Simulation summary

WC run on nickeline (nickel monoarsenide) finished: electronic density of states near the Fermi level (within about 0.2 eV) = 0.575 states/eV per atom, mean magnitude of the group velocity on the Fermi surface = 5.399 10⁵ m/s
DFT-r2SCAN run on beta-dimagnesium silicide finished: formation energy = -0.2 eV per atom [measured: formation enthalpy = -63.59 kJ/mol (cubic)]
SevenNet-0 (machine-learned potential) run on TiWB₃ in Cmcm, no. 63 finished: frequency of the lowest Γ-point optical mode (negative values denote imaginary frequencies) = 52.67 cm^-1
DFT-PBEsol run on SnGeTe₄, two-dimensional structure finished: formation energy = 0.0 eV per atom
DFT-PBE run on PbLaNi₂S₆ in Fm3̄m, no. 225 finished: electronic density of states near the Fermi level (within about 0.2 eV) = 0.695 states/eV per atom, GH = 13.12 GPa, VRH-averaged elastic modulus E = 37.49 GPa, elastic modulus C11 = 110.6 GPa, elastic modulus C12 = 76.02 GPa, elastic modulus C44 = 10.90 GPa
DFT-PBE run on MnZn in Pm3̄m, no. 221 finished: electronic density of states near the Fermi level (within about 0.2 eV) = 0.744 states/eV per atom, spin polarization near the Fermi level = -43.16 %, elastic modulus C11 = 60.21 GPa, elastic modulus C12 = 60.52 GPa, elastic modulus C44 = 92.74 GPa, maximum site-projected spin moment = 3.558 μ_B [measured: Mn0.50Zn0.50 (alloy, β1, CsCl type, Pm-3m): ordered moment = 3.4 μB (for Mn, canted, total Mn moment, neutron diffraction)]
DFT-PBE run on WCrN₂ in P3̄m1, no. 164 finished: ρ = 11.84 g/cm^3, average nearest-neighbor distance = 2.085 angstrom, unit cell dimension a = 2.803 angstrom, lattice parameter c = 5.438 angstrom, Cr-site bond length averaged over the 6 nearest neighbours = 2.055 angstrom
DFT-PBE run on TaW2MoS8 in Pmm2, +2.25% shear strain between [100] and [001] finished: electronic density of states near the Fermi level (within about 0.4 eV) = 0.211 states/eV per atom
DFT-PBEsol run on Co2Si-type dinickel germanide, (001)-plane biaxial strain: -2.25% finished: electronic density of states near the Fermi level (within about 0.4 eV) = 0.495 states/eV per atom, total energy per atom referenced to zero strain = 9.819 meV per atom, avg. in-plane stress (+ = tension) = -5.505 GPa
DFT-r2SCAN run on Ti₂Co₂GeSi in P6̄, no. 174 finished: electronic density of states near the Fermi level (within about 0.4 eV) = 0.676 states/eV per atom
DFT-r2SCAN run on Sr₃P₄ in Fdd2, no. 43 finished: unit cell dimension a = 14.33 angstrom, b = 17.43 angstrom, lattice parameter c = 5.861 angstrom, ρ = 3.509 g/cm^3, average nearest-neighbor distance = 2.583 angstrom [measured: a = 14.3, b = 17.372, c = 5.839 Å (diffraction, on the paper's own axes)]
CHGNet 0.3.0 (machine-learned potential) run on AuCu₃Sn₄ in C2/m, no. 12, (001)-plane biaxial strain: +1.6% finished: total energy per atom referenced to zero strain = 1.353 meV per atom, avg. in-plane stress (+ = tension) = 0.735 GPa
DFT-HSE06 run on RbCl (rubidium chloride) in Pm3̄m, no. 221, (111)-plane biaxial strain: +1% finished: calculated Eg^dir = 6.125 eV [measured: unstrained RbCl (NaCl structure, Fm-3m): band gap = 8.5 eV]
DFT-HSE06 run on Ba2ZrTiO6 in Fm-3m finished: calculated electronic band gap = 3.9 eV [measured: Ba2ZrTiO6 (alloy, Pm-3m): band gap = 3.3 eV (diffuse reflectance)]
DFT (LDA) run on BeHgZn2Te4 in C2 finished: me* = 0.08 m0
DFT-PBEsol run on AlW₃ in Fm3̄m, no. 225 finished: total density of states (TDOS) at EF = 0.844 states/eV per atom, mean magnitude of the group velocity on the Fermi surface = 4.651 10⁵ m/s
PET-OMat-S (machine-learned potential) run on HfZr₃N₄ in Cmmm, no. 65 finished: B0 = 240 GPa
DFT (LDA) run on InCl (indium monochloride), two-dimensional structure, lattice fixed to that of InBr finished: electron affinity = 2.8 eV
PET-OMat-S (machine-learned potential) run on CoNi₃Si₈ in Pmmm, no. 47, (001)-plane biaxial strain: +0.75% finished: total energy per atom referenced to zero strain = 0.941 meV per atom, avg. in-plane stress (+ = tension) = 1.531 GPa
DFT-PBEsol run on ZrTi₃N₄ in R3̄m, no. 166 finished: cell volume per atom = 10 A^3/atom
DFT-PBE run on Ge₅SiN₈ in Pm, no. 6, 10 GPa finished: calculated electronic band gap = 2.7 eV
SCAN run on Ba2TiSnO6 in P4/mmm, +2% biaxial strain in the (110) plane finished: harmonic mean of the directional hole effective masses = 1.205 m0
TASK run on HfZrSe₄ in P4̄m2, no. 115, 2 GPa finished: calculated electronic band gap = 1.1 eV
MACE-MPA-0 (machine-learned potential) run on InAlO₃ in R3, no. 146, (0001)-plane biaxial strain: +0.75% finished: total energy per atom referenced to zero strain = 1.688 meV per atom, avg. in-plane stress (+ = tension) = 3.193 GPa